{"formula": "triclinic Te2As2S", "sg": "No. 2", "case": "sheet, 1 layer", "xc": "DFT (LDA)", "ionization energy [eV]": 5.20}
{"formula": "rhombohedral barium hexafluoronickelate(IV)", "sg": "No. 166", "case": "(11-20) face, 3.7 Å film", "xc": "DFT (r2SCAN)", "ionization energy [eV]": 8.70}
{"formula": "(010)-oriented orthorhombic ZnGaSnSb3 surface", "sg": "No. 44", "case": "8.9 Å film", "xc": "BEEF-vdW", "ionization energy [eV]": 4.66}
{"formula": "orthorhombic ordered ZrS1.5Se0.5", "sg": "No. 31", "case": "sheet, 2 layers", "xc": "HSE06+D3", "remark": "doubtful", "ionization energy [eV]": 6.71, "measured": "ZrS1.5Se0.5 (alloy, P-3m1): ionisation energy = 6.74 eV ((001) face, photoemission threshold)"}
{"formula": "Mg2C3", "sg": "C2/m", "case": "(010) surface, 14.0 Å film", "xc": "r²SCAN+rVV10", "ionization energy [eV]": 4.31}
{"formula": "Pb3S2Te", "sg": "C2/c", "case": "(010) surface, 19.5 Å film", "xc": "BLYP", "ionization energy [eV]": 4.41}
{"formula": "4H-silver iodide", "case": "sheet, 2 layers", "xc": "rVV10", "ionization energy [eV]": 5.80}
{"formula": "(100)-oriented monoclinic ordered InP0.6Sb0.4 surface", "sg": "No. 5", "case": "14.5 Å film", "xc": "DFT (r2SCAN)", "ionization energy [eV]": 4.53}